First-principles data

Experimentally, MnF2 (P42/mnm) has a cohesive energy of 294 kcal/mol (total bonding energy per mole of formula units). When rutile manganese(II) fluoride [P42/mnm] (geometry optimized at the r²SCAN+U level) is calculated with RPA, the cohesive energy is 4.21 eV per atom.

Measurements on Na5Al3F14 (P4/mnc) find a formation enthalpy of -7580 kJ/mol (298 K, thermochemical tables). We ran MS2 on Na5Al3F14 [P4/mnc] and found that its formation energy is -3.24 eV per atom.

When GdScO3 [Pnma] is calculated with BLYP, the formation energy is -3.64 eV per atom.

In experiments on BiOI (P4/nmm), a = 4.018, c = 9.168 Å (tetragonal). When tetragonal BiOI [P4/nmm] is calculated with SCAN, the lattice constant a is 4.003 Å and the c-axis lattice parameter is 9.535 Å.

We ran rev-vdW-DF2 on tetragonal thallium indium ditelluride and found that its formation energy is -0.35 eV per atom.

We ran B3LYP on rubidium hexafluorozirconate [P-3m1] (remark: the highest of several in any direction) and found that its LO(Γ) frequency is 570 cm⁻¹.

Experiment gives CeVO4 (I41/amd) a = 7.383, c = 6.485 Å (zircon, powder, XRD). We ran r²SCANh on zircon-type cerium vanadate and found that its lattice constant a is 7.381 Å and its c-axis lattice parameter is 6.489 Å.

When rock salt vanadium monoxide [Fm-3m] is calculated with RPBE, the μ_spin(V) is 1.85 μB.

In the lab, Sr3Ga3TaSi2O14 (P321) shows a static permittivity of 17.9 (Ca3Ga2Ge4O14 type, single crystal, along c). When langasite-type STGS is calculated with HSE, the ε(0) is 13.4.

We ran B3LYP on tetragonal gadolinium dicarbide (remark: in its own antiferromagnetic order) and found that its net magnetization is 0.00 μB/atom.

We ran B3LYP on cubic boron antimonide and found that its lattice constant a is 5.291 Å.

We ran B3LYP on orthorhombic palladium diselenide (remark: it relaxed far from the starting structure; the highest polar mode's) and found that its ω_TO(Γ) is 247 cm⁻¹.

We ran HSE on BiTeCl [P63mc] and found that its volume per atom is 36.1 Å³ per atom.

As measured, TlCuSe2 (I-42d) has a formation enthalpy of -97.91 kJ/mol (298 K, EMF). When chalcopyrite TlCuSe2 is calculated with r²SCAN-L, the formation energy is -0.27 eV per atom.

We ran optB88-vdW on tetragonal zircon bismuth vanadate [I41/amd] and found that its formation energy is -2.18 eV per atom.

When CsAg5Te3 [P42/mnm] is calculated with r²SCAN, corrected for spin-orbit coupling, the formation energy is -0.36 eV per atom.

We ran rVV10 on UAs2 [P4/nmm] (remark: in its own antiferromagnetic order) and found that its net magnetization is 0.00 μB/atom.

In experiments on RbCl (Fm-3m), the band gap is 8.2 eV (rocksalt, 80 K, direct, Γ15(3/2)-Γ1 interband threshold, optical absorption). We ran r²SCAN0 on rock-salt RbCl [Fm-3m] and found that its computed VBM–CBM gap is 7.31 eV.

When TlInP2Se6 (P-1) is measured, the volume is 26.06 Å³/atom (175 K, diffraction). When TlInP2Se6 [P-1] is calculated with r²SCAN+rVV10, the volume per atom is 26.6 Å³ per atom.

Experimentally, MgB2 (P6/mmm) has a = 3.082, c = 3.524 Å (polycrystal, from 99% crystalline boron). We ran PBE+D3 on AlB2-type MgB2 [P6/mmm] and found that its lattice constant a is 3.047 Å and its c-axis lattice parameter is 3.469 Å.

We ran GGA-PBEsol on KInS2 [C2/c] and found that its lattice constant a is 10.989 Å, its lattice constant b is 10.980 Å, its c-axis lattice parameter is 15.033 Å and its lattice angle β is 101.46 degrees.

As measured, CsTmCdTe3 (Cmcm) has a band gap of 2.01 eV (orthorhombic). We ran HSE on CsTmCdTe3 [Cmcm] (remark: 4f levels left out) and found that its computed VBM–CBM gap is 2.28 eV.

In experiments on Hf2Cu (I4/mmm), the volume is 18.64 Å³/atom (diffraction). When C11b Hf2Cu is calculated with r²SCAN+D4, the volume per atom is 18.4 Å³ per atom.

Measurements on ZnGa2O4 (Fd-3m) find a Young's modulus of 227 GPa (polycrystal). When spinel zinc gallate is calculated with HSE06+D3, the polycrystalline shear modulus G is 89.7 GPa, the effective isotropic Young modulus Y is 235 GPa, the Poisson's ratio (polycrystalline average) is 0.309, the C11 is 281 GPa, the C12 is 168 GPa and the C13 is 168 GPa.